Relaxed structures from a DFT study of Ru on Zr's site in Pb2ZrTiO6 (R3m)

They can include metastable forms and reference structures, such as a clean host or a free molecule. Learned potentials proposed many of the starting structures, and made any amorphous part.

A periodic cell (O36Pb12RuTi6Zr5, charge -2), relaxed in HSE06 with forces of up to 0.19 eV/Å left:
60
Lattice="5.7339 -6.621 -4.7477 -2.867 8.2762 -4.7477 5.7339 6.621 4.7477" pbc="T T T"
O 4.247 2.45 -7.619
Ti 2.822 1.642 -6.206
O 4.298 0.849 -5.321
O 2.896 3.29 -5.282
O 4.328 5.75 -5.31
O 7.138 5.747 -5.315
O 1.409 5.775 -5.269
O 5.661 -1.703 -5.235
Pb 2.91 -1.648 -4.733
Pb 5.725 3.365 -4.739
Zr 5.764 -0.014 -3.893
Zr 2.812 4.954 -3.887
Zr 8.616 5.039 -3.912
O 7.237 -0.912 -2.857
O 4.182 -0.758 -2.869
O 5.691 1.76 -2.883
O 7.139 4.05 -2.902
O 4.42 4.171 -2.873
O 2.954 6.714 -2.892
O 8.633 6.736 -2.875
O 1.514 9.014 -2.867
O 4.212 9.096 -2.88
O 7.275 9.088 -2.861
O 1.329 4.088 -2.847
Pb -0.045 7.091 -2.553
Pb 6.125 -3.486 -2.519
Pb 8.638 1.906 -2.458
Pb 2.87 1.416 -2.384
Pb 5.579 6.538 -2.437
Ti 2.879 -1.741 -1.48
Ti 8.587 -1.586 -1.459
Ti 5.717 3.282 -1.495
Ti 0.038 3.353 -1.468
Ti 2.856 8.279 -1.485
O 10.008 2.448 -0.602
O 7.199 2.491 -0.596
O 5.74 4.992 -0.591
O 1.435 7.447 -0.574
O 4.303 7.467 -0.581
O 2.833 9.901 -0.574
O 4.332 12.345 -0.559
O 2.846 -0.109 -0.545
O 8.585 -0.056 -0.502
O 1.346 2.513 -0.504
O 4.399 2.522 -0.52
O 7.199 7.465 -0.534
Pb 0.108 0.139 0.03
Pb 5.668 0.052 0.032
Pb 5.701 9.929 0.025
Pb 2.864 4.797 0.053
Ru 2.886 1.647 0.671
Zr 8.616 1.674 0.895
Zr 5.713 6.591 0.894
O 8.635 3.445 1.835
O 4.31 10.613 1.85
O 2.858 3.365 1.869
O 4.221 5.689 1.89
O 7.258 5.798 1.876
O 5.749 8.345 1.866
Pb 5.385 3.139 2.248

A periodic cell (O36Pb12RuTi6Zr5, charge -3, net moment 1 μB), relaxed in HSE06 with forces of up to 0.14 eV/Å left:
60
Lattice="5.7339 -6.621 -4.7477 -2.867 8.2762 -4.7477 5.7339 6.621 4.7477" pbc="T T T"
O 4.098 2.84 -7.037
Ti 2.846 1.759 -6.197
O 4.252 0.808 -5.303
O 4.326 5.636 -5.333
O 1.477 5.817 -5.319
O 7.122 5.798 -5.302
O 5.597 -1.752 -5.208
O -1.321 5.942 -5.179
O 2.553 3.186 -5.013
Pb 3.122 -1.695 -4.877
Pb 5.669 3.456 -4.87
Zr 5.826 0.004 -3.953
Zr 2.79 4.968 -3.851
Zr 8.655 4.964 -3.949
O 4.199 -0.814 -2.971
O 5.679 1.747 -2.872
O 4.359 4.133 -2.928
O 7.063 4.244 -2.865
O 2.865 6.748 -2.88
O 8.698 6.788 -2.914
O 1.454 9.049 -2.918
O 4.152 9.14 -2.871
O 7.155 -0.937 -2.813
O 1.286 4.135 -2.754
O 7.175 9.037 -2.797
Pb -0.161 6.961 -2.654
Pb 6.007 -3.264 -2.566
Pb 3.133 1.555 -2.459
Pb 8.818 1.624 -2.465
Pb 5.834 6.549 -2.421
Ti 2.908 -1.741 -1.585
Ti 5.827 3.285 -1.553
Ti 8.615 -1.637 -1.501
Ti 0.051 3.309 -1.495
Ti 2.885 8.198 -1.502
O 3.171 -0.001 -0.735
O 8.545 -0.02 -0.558
O 7.147 2.524 -0.569
O 9.943 2.462 -0.596
O 4.35 2.606 -0.639
O 5.624 4.984 -0.571
O 7.079 7.384 -0.567
O 1.431 7.469 -0.576
O 4.263 7.516 -0.556
O 2.791 9.964 -0.607
O 1.258 2.402 -0.483
Pb 0.239 -0.044 -0.112
Pb 5.576 0.014 -0.057
Pb 3.024 4.613 -0.048
Pb 5.804 9.787 -0.031
Ru 2.551 1.28 0.798
Zr 8.607 1.623 0.882
Zr 5.795 6.525 0.89
O 5.641 8.35 1.846
O 2.903 3.43 1.89
O 8.645 3.427 1.851
O 4.151 5.807 1.88
O 4.272 10.653 1.907
O 7.22 5.786 1.995
Pb 5.319 2.916 2.092

A periodic cell (O36Pb12RuTi6Zr5, charge -4), relaxed in HSE06 with forces of up to 0.11 eV/Å left:
60
Lattice="5.7339 -6.621 -4.7477 -2.867 8.2762 -4.7477 5.7339 6.621 4.7477" pbc="T T T"
O 4.135 2.998 -6.899
Ti 2.868 1.82 -6.184
O 4.257 0.83 -5.329
O 4.302 5.669 -5.337
O 1.455 5.844 -5.274
O 7.083 5.77 -5.289
O 5.63 -1.795 -5.181
O -1.321 5.941 -5.171
O 2.519 3.178 -4.967
Pb 3.155 -1.749 -4.913
Pb 5.663 3.46 -4.915
Zr 5.805 0.02 -3.975
Zr 8.659 4.925 -3.974
Ru -0.461 9.31 -3.895
Zr 2.782 4.974 -3.844
O 4.208 -0.871 -3.013
O 4.382 4.151 -2.961
O 7.084 4.211 -2.85
O 2.882 6.745 -2.864
O 8.612 6.707 -2.877
O 1.423 9.025 -2.916
O 4.153 9.157 -2.865
O 7.141 -0.849 -2.791
O 5.647 1.742 -2.843
Pb -0.268 6.848 -2.782
O 7.219 9.058 -2.796
Pb 6.085 -3.239 -2.661
O 1.361 4.082 -2.674
Pb 8.808 1.54 -2.461
Pb 3.116 1.652 -2.383
Pb 5.942 6.555 -2.435
Ti 2.944 -1.703 -1.612
Ti 5.843 3.295 -1.568
Ti 8.601 -1.645 -1.495
Ti 0.069 3.265 -1.484
Ti 2.873 8.18 -1.5
O 3.275 0.036 -0.813
O 8.531 0.009 -0.557
O 9.909 2.491 -0.601
O 4.336 2.718 -0.635
O 5.658 5.022 -0.578
O 7.08 7.426 -0.557
O 2.786 9.958 -0.626
O 7.118 2.528 -0.537
O 1.471 7.471 -0.524
O 4.282 7.542 -0.547
O 1.204 2.286 -0.441
Pb 0.206 -0.147 -0.144
Pb 5.566 -0.02 -0.064
Pb 3.064 4.703 -0.076
Pb 5.78 9.757 -0.053
Zr 8.613 1.625 0.887
Zr 5.825 6.533 0.895
O 5.661 8.363 1.839
O 8.642 3.425 1.852
O 2.882 3.574 1.879
O 4.152 5.872 1.869
O 4.31 10.652 1.881
Pb 5.259 2.859 2.016
O 7.23 5.791 2.017

A periodic cell (O36Pb12RuTi6Zr5, charge -3, net moment 1 μB), relaxed in HSE06:
60
Lattice="5.7339 -6.621 -4.7477 -2.867 8.2762 -4.7477 5.7339 6.621 4.7477" pbc="T T T"
O 4.118 2.883 -7.013
Ti 2.836 1.768 -6.194
O 4.255 0.826 -5.312
O 4.317 5.647 -5.336
O 1.469 5.828 -5.307
O 7.117 5.818 -5.278
O 5.601 -1.755 -5.206
O -1.326 5.95 -5.185
O 2.555 3.192 -5.019
Pb 3.12 -1.717 -4.874
Pb 5.638 3.442 -4.909
Zr 5.815 0.007 -3.951
Zr 8.643 4.953 -3.951
Zr 2.779 4.968 -3.849
O 4.203 -0.822 -2.971
O 5.679 1.753 -2.868
O 4.37 4.145 -2.945
O 2.874 6.75 -2.875
O 8.713 6.787 -2.911
O 1.457 9.054 -2.918
O 4.157 9.144 -2.865
O 7.155 -0.914 -2.813
O 7.077 4.251 -2.836
O 7.208 9.046 -2.826
O 1.317 4.115 -2.724
Pb -0.211 6.911 -2.677
Pb 5.987 -3.261 -2.57
Pb 8.806 1.562 -2.46
Pb 3.11 1.578 -2.437
Pb 5.822 6.526 -2.435
Ti 2.9 -1.733 -1.589
Ti 5.823 3.282 -1.561
Ti 8.612 -1.653 -1.502
Ti 0.048 3.302 -1.49
Ti 2.871 8.191 -1.502
O 3.173 0.014 -0.74
O 8.537 0.001 -0.566
O 9.923 2.482 -0.607
O 4.33 2.631 -0.646
O 5.614 4.999 -0.575
O 7.079 7.4 -0.577
O 1.435 7.473 -0.565
O 4.263 7.53 -0.551
O 2.79 9.971 -0.609
O 1.237 2.369 -0.466
O 7.12 2.526 -0.546
Pb 0.189 -0.064 -0.117
Pb 5.57 0 -0.06
Pb 3.026 4.625 -0.056
Pb 5.768 9.783 -0.036
Ru 2.522 1.229 0.82
Zr 8.604 1.619 0.877
Zr 5.794 6.53 0.887
O 5.652 8.361 1.838
O 8.648 3.427 1.856
O 2.924 3.481 1.907
O 4.152 5.846 1.889
O 4.309 10.68 1.886
O 7.227 5.787 1.979
Pb 5.327 2.908 2.08

A periodic cell (O36Pb12RuTi6Zr5, charge +3, net moment 1 μB), relaxed in DD-RSH-CAM with forces of up to 0.14 eV/Å left:
60
Lattice="5.7339 -6.621 -4.7477 -2.867 8.2762 -4.7477 5.7339 6.621 4.7477" pbc="T T T"
O 4.347 2.602 -7.775
Ti 2.743 1.592 -6.163
O 4.341 5.74 -5.359
O 5.763 -1.678 -5.313
O 4.336 0.885 -5.336
O 2.884 3.282 -5.288
O 1.46 5.841 -5.33
O 7.154 5.838 -5.279
Pb 5.641 3.283 -4.824
Pb 2.878 -1.644 -4.689
Pb 0.003 3.318 -4.68
Pb 2.812 8.411 -4.562
Zr 2.862 4.925 -3.895
Zr 5.746 0.038 -3.838
Zr 8.604 5.008 -3.846
O 2.913 6.809 -2.959
O 1.296 9.051 -3.045
O 7.241 -0.994 -2.877
O 4.232 -0.827 -2.854
O 5.811 1.794 -2.894
O 1.333 4.13 -2.873
O 8.691 6.782 -2.866
O 4.096 9.169 -2.877
O 4.397 4.136 -2.847
O 7.093 4.153 -2.773
O 7.282 9.048 -2.825
Pb 2.807 1.544 -2.471
Pb 5.709 -3.155 -2.386
Pb 8.655 1.827 -2.388
Pb 5.65 6.426 -2.422
Pb -0.005 6.599 -2.366
Ti 0.016 3.309 -1.461
Ti 5.854 3.321 -1.534
Ti 2.842 -1.663 -1.444
Ti 8.58 -1.523 -1.403
Ti 2.937 8.265 -1.367
O 1.549 2.501 -0.573
O 7.206 2.519 -0.561
O 1.482 7.408 -0.599
O 2.784 0.011 -0.55
O 8.524 -0.003 -0.474
O 4.379 2.169 -0.544
O 10.088 2.456 -0.528
O 5.676 4.907 -0.539
O 7.199 7.389 -0.494
O 4.296 7.455 -0.521
O 2.81 9.908 -0.526
O 4.323 12.389 -0.528
Pb 11.406 -0.02 -0.035
Pb 2.779 4.957 -0.017
Ru 2.917 1.665 0.667
Zr 8.638 1.687 0.967
Zr 5.691 6.569 0.952
O 2.995 3.181 1.63
O 8.638 3.432 1.916
O 4.18 5.693 1.94
O 7.239 5.728 1.917
O 5.775 8.346 1.907
O 4.346 10.653 1.92
Pb 5.671 3.321 2.368

A periodic cell (O36Pb12RuTi6Zr5, charge +2, net moment 2 μB), relaxed in DD-RSH-CAM with forces of up to 0.15 eV/Å left:
60
Lattice="5.7339 -6.621 -4.7477 -2.867 8.2762 -4.7477 5.7339 6.621 4.7477" pbc="T T T"
O 4.364 2.524 -7.846
Ti 2.763 1.606 -6.171
O 4.308 0.857 -5.36
O 5.745 -1.658 -5.347
O 2.89 3.299 -5.327
O 1.422 5.825 -5.315
O 4.311 5.809 -5.339
O 7.127 5.777 -5.311
Pb 5.731 3.31 -4.773
Pb 2.883 -1.66 -4.712
Pb 0.027 3.31 -4.7
Zr 2.86 4.978 -3.856
Zr 8.606 4.993 -3.868
Zr 5.769 0.007 -3.844
O 1.311 9.132 -3.065
O 7.26 -0.94 -2.873
O 4.214 -0.847 -2.882
O 5.727 1.763 -2.867
O 1.339 4.092 -2.877
O 4.405 4.166 -2.865
O 8.616 6.75 -2.873
O 2.845 6.776 -2.885
O 4.135 9.108 -2.862
O 7.095 4.11 -2.84
O 7.305 9.083 -2.849
Pb 2.875 1.591 -2.467
Pb 5.817 -3.337 -2.395
Pb 8.625 1.861 -2.389
Pb 5.749 6.387 -2.422
Pb -0.013 6.671 -2.346
Ti 2.892 -1.672 -1.484
Ti -0.009 3.33 -1.492
Ti 5.721 3.266 -1.469
Ti 8.609 -1.537 -1.424
Ti 2.986 8.216 -1.422
O 2.838 0.054 -0.605
O 1.472 2.459 -0.578
O 4.253 2.459 -0.581
O 7.141 2.481 -0.553
O 5.71 4.943 -0.564
O 1.433 7.469 -0.609
O 2.836 9.907 -0.577
O 4.301 12.416 -0.565
O 8.576 -0.009 -0.497
O 10.04 2.506 -0.545
O 4.287 7.423 -0.512
O 7.19 7.435 -0.504
Pb 5.817 -0.023 -0.059
Pb 0.027 0.017 -0.01
Pb 2.871 4.92 -0.007
Ru 2.802 1.67 0.663
Zr 8.616 1.653 0.963
Zr 5.712 6.58 0.951
O 2.815 3.191 1.659
O 8.584 3.419 1.912
O 4.198 5.638 1.906
O 7.235 5.724 1.893
O 5.721 8.348 1.894
O 4.354 10.662 1.9
Pb 5.783 3.333 2.383

A periodic cell (O36Pb12RuTi6Zr5, charge +1, net moment 3 μB), relaxed in DD-RSH-CAM with forces of up to 0.11 eV/Å left:
60
Lattice="5.7339 -6.621 -4.7477 -2.867 8.2762 -4.7477 5.7339 6.621 4.7477" pbc="T T T"
O 4.162 2.408 -7.655
Ti 2.916 1.671 -6.209
Pb 6.048 3.477 -5.31
O 4.292 5.727 -5.313
O 7.04 5.686 -5.313
O 5.64 -1.722 -5.247
O 4.192 0.781 -5.242
O 2.756 3.239 -5.238
O 1.316 5.736 -5.221
Pb 0.26 3.47 -4.892
Pb 3.126 -1.552 -4.847
Zr 5.845 0.058 -3.878
Zr 2.978 5.024 -3.883
Zr 8.688 4.988 -3.94
O 8.46 6.67 -2.861
O 1.169 9.046 -2.941
O 7.18 -1.007 -2.806
O 4.203 -0.913 -2.838
O 1.313 4.056 -2.836
O 7.078 4.082 -2.819
O 2.709 6.698 -2.784
O 4.11 9.049 -2.85
O 7.118 8.977 -2.824
O 5.575 1.658 -2.695
O 4.237 3.999 -2.71
Pb 5.967 -3.153 -2.554
Pb 3.138 1.804 -2.554
Pb 8.941 1.833 -2.553
Pb 6.054 6.795 -2.56
Pb 0.263 6.746 -2.544
Ti 5.889 3.4 -1.665
Ti 2.929 -1.622 -1.509
Ti 8.618 -1.519 -1.476
Ti 0.072 3.353 -1.515
Ti 3.014 8.214 -1.469
O 7.146 7.405 -0.556
O 1.368 7.48 -0.563
O 2.707 9.872 -0.558
O 4.263 12.389 -0.556
O 8.573 -0.057 -0.498
O 2.742 -0.049 -0.479
O 1.308 2.404 -0.462
O 6.996 2.419 -0.477
O 9.957 2.488 -0.539
O 5.6 4.864 -0.498
O 4.234 7.434 -0.477
O 4.045 2.345 -0.41
Pb 0.094 0.093 -0.074
Pb 5.724 0.342 -0.115
Pb 3.167 4.811 -0.118
Ru 2.748 1.589 0.755
Zr 8.608 1.72 0.866
Zr 5.81 6.616 0.872
O 2.678 3.108 1.818
O 4.188 5.629 1.889
O 7.176 5.659 1.933
O 4.291 10.623 1.918
O 8.503 3.366 1.963
O 5.597 8.28 1.968
Pb 5.965 3.472 2.188

A periodic cell (O36Pb12RuTi6Zr5, net moment 2 μB), relaxed in DD-RSH-CAM with forces of up to 0.12 eV/Å left:
60
Lattice="5.7339 -6.621 -4.7477 -2.867 8.2762 -4.7477 5.7339 6.621 4.7477" pbc="T T T"
O 4.112 2.426 -7.577
Ti 2.935 1.687 -6.214
Pb 6.031 3.496 -5.404
O 5.636 -1.726 -5.253
O 4.286 5.738 -5.298
O 7.045 5.689 -5.303
O 4.186 0.773 -5.238
O 2.733 3.242 -5.216
O 1.3 5.726 -5.204
Pb 0.272 3.472 -4.898
Pb 3.11 -1.552 -4.828
Zr 5.844 0.056 -3.886
Zr 2.978 5.028 -3.886
Zr 8.672 4.965 -3.937
O 4.202 -0.916 -2.853
O 8.452 6.661 -2.868
O 1.155 9.05 -2.934
O 4.1 9.052 -2.861
O 7.177 -0.98 -2.802
O 1.305 4.06 -2.832
O 7.077 4.08 -2.802
O 2.697 6.704 -2.787
O 7.103 8.963 -2.824
O 5.581 1.651 -2.707
O 4.246 4.01 -2.727
Pb 6.044 -3.185 -2.582
Pb 0.276 6.746 -2.551
Pb 3.157 1.804 -2.526
Pb 8.932 1.811 -2.536
Pb 6.053 6.77 -2.541
Ti 5.867 3.398 -1.649
Ti 2.934 -1.614 -1.503
Ti 8.625 -1.541 -1.497
Ti 0.07 3.352 -1.519
Ti 3.009 8.212 -1.474
O 7.134 7.397 -0.558
O 1.363 7.483 -0.575
O 2.7 9.877 -0.571
O 4.25 12.385 -0.558
O 2.786 -0.069 -0.515
O 8.596 -0.064 -0.517
O 1.322 2.427 -0.452
O 4.109 2.401 -0.458
O 7.009 2.411 -0.489
O 9.964 2.474 -0.539
O 5.62 4.878 -0.503
O 4.241 7.462 -0.482
Pb 5.676 0.375 -0.131
Pb 3.161 4.709 -0.067
Pb 0.09 0.081 -0.018
Ru 2.742 1.582 0.74
Zr 8.599 1.704 0.858
Zr 5.808 6.622 0.871
O 2.676 3.202 1.867
O 4.202 5.649 1.895
O 7.178 5.653 1.922
O 4.283 10.614 1.921
O 8.486 3.349 1.953
O 5.6 8.284 1.973
Pb 5.981 3.469 2.19

A periodic cell (O36Pb12RuTi6Zr5, charge -1, net moment 1 μB), relaxed in DD-RSH-CAM with forces of up to 0.19 eV/Å left:
60
Lattice="5.7339 -6.621 -4.7477 -2.867 8.2762 -4.7477 5.7339 6.621 4.7477" pbc="T T T"
O 4.192 2.416 -7.617
Ti 2.894 1.673 -6.235
O 7.113 5.731 -5.352
O 5.71 -1.74 -5.25
O 4.27 0.823 -5.321
O 2.826 3.278 -5.298
O 4.318 5.735 -5.332
O 1.366 5.818 -5.262
Pb 5.811 3.388 -4.788
Pb 2.922 -1.63 -4.723
Pb 0.09 3.289 -4.727
Zr 5.786 -0.007 -3.891
Zr 2.878 4.988 -3.873
Zr 8.656 4.993 -3.903
O 1.367 8.982 -2.973
O 7.237 -0.945 -2.874
O 4.187 -0.812 -2.885
O 5.687 1.733 -2.886
O 1.343 4.059 -2.878
O 4.365 4.084 -2.887
O 7.086 4.083 -2.924
O 2.839 6.741 -2.887
O 8.523 6.696 -2.888
O 7.209 9.038 -2.873
O 4.149 9.112 -2.897
Pb 6.082 -3.385 -2.51
Pb 0.085 7.006 -2.527
Pb 2.994 1.596 -2.423
Pb 8.696 1.844 -2.43
Pb 5.9 6.588 -2.416
Ti 2.909 -1.689 -1.498
Ti 8.614 -1.582 -1.471
Ti 5.735 3.292 -1.513
Ti 0.051 3.351 -1.489
Ti 2.938 8.24 -1.484
O 2.816 -0.027 -0.582
O 10.022 2.439 -0.597
O 1.383 2.456 -0.553
O 4.334 2.482 -0.576
O 7.172 2.49 -0.615
O 5.729 4.961 -0.617
O 7.162 7.439 -0.584
O 1.417 7.461 -0.598
O 4.278 7.478 -0.565
O 2.796 9.909 -0.62
O 4.276 12.383 -0.608
O 8.594 -0.054 -0.537
Pb 0.09 0.105 0.019
Pb 5.655 0.088 0.025
Pb 2.908 4.807 0.04
Ru 2.844 1.634 0.701
Zr 8.616 1.677 0.894
Zr 5.743 6.587 0.888
O 2.745 3.293 1.781
O 5.714 8.333 1.85
O 8.578 3.422 1.856
O 4.213 5.664 1.867
O 7.232 5.733 1.852
O 4.317 10.609 1.867
Pb 5.69 3.255 2.333

A periodic cell (O36Pb12RuTi6Zr5, charge -2), relaxed in DD-RSH-CAM with forces of up to 0.14 eV/Å left:
60
Lattice="5.7339 -6.621 -4.7477 -2.867 8.2762 -4.7477 5.7339 6.621 4.7477" pbc="T T T"
O 4.237 2.441 -7.612
Pb 3.277 4.78 -7.244
Ti 2.821 1.646 -6.21
O 4.294 0.851 -5.33
O 2.891 3.295 -5.295
O 1.406 5.783 -5.268
O 4.331 5.761 -5.32
O 7.144 5.751 -5.325
O 5.688 -1.705 -5.243
Pb 2.908 -1.644 -4.709
Pb 5.719 3.356 -4.703
Pb 2.797 8.325 -4.698
Zr 5.767 -0.015 -3.889
Zr 2.808 4.954 -3.882
Zr 8.617 5.045 -3.903
O 7.244 -0.91 -2.863
O 4.187 -0.774 -2.889
O 5.703 1.759 -2.888
O 1.322 4.078 -2.861
O 7.135 4.053 -2.91
O 4.42 4.164 -2.886
O 2.947 6.708 -2.895
O 8.623 6.739 -2.877
O 1.529 9.012 -2.862
O 4.217 9.081 -2.892
O 7.272 9.086 -2.871
Pb -0.046 7.108 -2.53
Pb 2.497 11.407 -2.488
Pb 2.873 1.412 -2.359
Pb 8.641 1.904 -2.426
Pb 5.575 6.54 -2.414
Ti 2.876 -1.755 -1.473
Ti 8.593 -1.583 -1.461
Ti 5.717 3.282 -1.496
Ti 0.039 3.36 -1.469
Ti 2.855 8.277 -1.485
O 2.853 -0.096 -0.579
O 7.194 2.503 -0.6
O 10.009 2.47 -0.601
O 5.731 4.984 -0.604
O 1.434 7.459 -0.579
O 4.299 7.462 -0.591
O 2.845 9.903 -0.588
O 8.597 -0.046 -0.518
O 1.345 2.502 -0.527
O 4.396 2.516 -0.54
O 7.195 7.469 -0.546
O 4.338 12.361 -0.547
Pb 0.116 0.147 0.045
Pb 5.699 9.921 0.046
Pb 2.865 4.786 0.065
Ru 2.884 1.645 0.674
Zr 8.616 1.672 0.899
Zr 5.714 6.587 0.896
O 8.624 3.444 1.844
O 4.31 10.616 1.849
O 2.857 3.375 1.878
O 4.219 5.686 1.88
O 7.263 5.794 1.861
O 5.729 8.342 1.853

A periodic cell (O36Pb12RuTi6Zr5, charge -3, net moment 1 μB), relaxed in DD-RSH-CAM with forces of up to 0.11 eV/Å left:
60
Lattice="5.7339 -6.621 -4.7477 -2.867 8.2762 -4.7477 5.7339 6.621 4.7477" pbc="T T T"
O 4.05 2.78 -7.109
Ti 2.833 1.765 -6.192
O 4.237 0.807 -5.315
O 4.31 5.684 -5.332
O 1.447 5.804 -5.309
O 7.112 5.791 -5.304
O 5.618 -1.732 -5.237
O 2.582 3.205 -5.045
Pb 3.118 -1.685 -4.821
Pb 5.674 3.472 -4.778
Pb 0.078 3.176 -4.745
Zr 8.653 4.97 -3.951
Zr 5.835 0 -3.932
Zr 2.777 4.972 -3.859
O 4.23 -0.832 -2.985
O 5.672 1.767 -2.888
O 4.363 4.158 -2.943
O 7.059 4.198 -2.909
O 2.841 6.747 -2.879
O 8.691 6.776 -2.926
O 1.468 9.033 -2.918
O 4.155 9.12 -2.878
O 7.191 -0.901 -2.824
O 1.275 4.115 -2.783
O 7.164 9.023 -2.803
Pb -0.14 6.986 -2.563
Pb 2.42 11.169 -2.618
Pb 6.065 -3.294 -2.541
Pb 3.138 1.539 -2.421
Pb 8.823 1.63 -2.427
Pb 5.797 6.588 -2.389
Ti 2.893 -1.764 -1.57
Ti 8.629 -1.627 -1.503
Ti 0.039 3.323 -1.491
Ti 5.84 3.3 -1.544
Ti 2.875 8.195 -1.505
O 3.169 -0.03 -0.766
O 4.375 2.614 -0.661
O 8.571 0.005 -0.574
O 7.151 2.523 -0.581
O 9.954 2.483 -0.6
O 5.661 4.989 -0.588
O 7.055 7.412 -0.569
O 1.407 7.471 -0.603
O 4.247 7.482 -0.582
O 2.794 9.948 -0.619
O 1.254 2.427 -0.509
O 4.385 12.555 -0.474
Pb 0.22 -0.036 -0.047
Pb 5.561 -0.005 -0.028
Pb 3.034 4.595 -0.027
Ru 2.572 1.293 0.764
Zr 8.604 1.625 0.887
Zr 5.803 6.518 0.903
O 8.646 3.426 1.846
O 5.631 8.342 1.843
O 2.869 3.468 1.922
O 4.178 5.775 1.884
O 7.261 5.778 1.943
O 4.28 10.659 1.876

A periodic cell (O36Pb12RuTi6Zr5, charge -4), relaxed in DD-RSH-CAM with forces of up to 0.13 eV/Å left:
60
Lattice="5.7339 -6.621 -4.7477 -2.867 8.2762 -4.7477 5.7339 6.621 4.7477" pbc="T T T"
O 4.109 2.994 -6.904
Ti 2.855 1.832 -6.173
O 4.246 0.845 -5.34
O 4.309 5.69 -5.341
O 1.446 5.844 -5.278
O 7.08 5.769 -5.304
O 5.623 -1.797 -5.187
O -1.327 5.945 -5.187
O 2.526 3.19 -4.978
Pb 3.171 -1.754 -4.879
Pb 5.635 3.465 -4.885
Zr 5.811 0.025 -3.964
Zr 8.648 4.916 -3.978
Ru -0.459 9.308 -3.897
Zr 2.764 4.974 -3.837
O 4.22 -0.877 -3.012
O 4.376 4.166 -2.976
O 5.648 1.757 -2.853
O 7.076 4.202 -2.876
O 2.865 6.748 -2.867
O 8.617 6.703 -2.898
O 1.437 9.008 -2.906
O 4.156 9.146 -2.872
O 7.161 -0.837 -2.805
O 7.221 9.055 -2.798
O 1.331 4.074 -2.701
Pb -0.29 6.856 -2.746
Pb 2.388 11.104 -2.704
Pb 6.117 -3.247 -2.641
Pb 8.807 1.538 -2.443
Pb 5.928 6.564 -2.409
Pb 3.124 1.652 -2.341
Ti 2.939 -1.716 -1.609
Ti 5.859 3.308 -1.575
Ti 8.606 -1.635 -1.494
Ti 0.052 3.277 -1.483
Ti 2.864 8.169 -1.496
O 3.272 0.014 -0.818
O 4.366 2.724 -0.656
O 8.55 0.02 -0.568
O 7.13 2.534 -0.561
O 9.913 2.496 -0.605
O 5.686 5.027 -0.586
O 7.074 7.441 -0.561
O 4.276 7.524 -0.565
O 2.782 9.951 -0.641
O 1.191 2.304 -0.464
O 1.467 7.469 -0.527
Pb 0.217 -0.158 -0.139
Pb 3.084 4.691 -0.052
Pb 5.547 -0.023 -0.042
Pb 5.78 9.75 -0.029
Zr 8.609 1.621 0.895
Zr 5.837 6.534 0.902
O 8.649 3.426 1.847
O 5.651 8.36 1.839
O 2.885 3.592 1.904
O 4.172 5.854 1.864
O 4.3 10.651 1.86
O 7.249 5.787 1.997

A periodic cell (O36Pb12RuTi6Zr5, charge -3, net moment 1 μB), relaxed in DD-RSH-CAM:
60
Lattice="5.7339 -6.621 -4.7477 -2.867 8.2762 -4.7477 5.7339 6.621 4.7477" pbc="T T T"
O 4.079 2.844 -7.072
Ti 2.824 1.781 -6.195
O 4.245 0.832 -5.328
O 4.316 5.68 -5.335
O 1.457 5.825 -5.307
O 7.119 5.827 -5.288
O 5.617 -1.742 -5.228
O 2.581 3.214 -5.047
Pb 3.123 -1.708 -4.823
Pb 5.625 3.446 -4.821
Zr 8.631 4.952 -3.955
Zr 5.829 0.004 -3.937
Zr 2.761 4.972 -3.851
O 4.222 -0.823 -2.987
O 4.36 4.161 -2.956
O 5.672 1.777 -2.882
O 7.057 4.228 -2.883
O 2.861 6.751 -2.874
O 8.719 6.782 -2.927
O 1.468 9.036 -2.912
O 4.153 9.136 -2.879
O 7.182 -0.882 -2.817
O 1.284 4.106 -2.766
O 7.201 9.038 -2.83
Pb -0.212 6.92 -2.591
Pb 2.438 11.154 -2.641
Pb 6.033 -3.279 -2.539
Pb 3.123 1.558 -2.406
Pb 8.816 1.561 -2.433
Pb 5.779 6.554 -2.396
Ti 2.889 -1.752 -1.575
Ti 5.84 3.293 -1.557
Ti 8.622 -1.644 -1.503
Ti 0.033 3.31 -1.483
Ti 2.86 8.186 -1.5
O 3.172 -0.011 -0.763
O 4.364 2.632 -0.659
O 8.564 0.023 -0.579
O 7.137 2.535 -0.568
O 9.942 2.491 -0.605
O 5.643 5.003 -0.586
O 7.069 7.421 -0.581
O 1.42 7.472 -0.583
O 4.257 7.501 -0.579
O 2.79 9.965 -0.62
O 1.239 2.395 -0.492
O 4.392 12.558 -0.473
Pb 0.177 -0.072 -0.075
Pb 5.549 -0.011 -0.029
Pb 3.046 4.598 -0.032
Pb 5.771 9.793 0.003
Ru 2.537 1.232 0.797
Zr 8.599 1.619 0.884
Zr 5.809 6.525 0.896
O 8.651 3.431 1.847
O 5.632 8.353 1.837
O 2.898 3.502 1.935
O 4.176 5.817 1.882
O 7.258 5.78 1.947
O 4.297 10.679 1.861
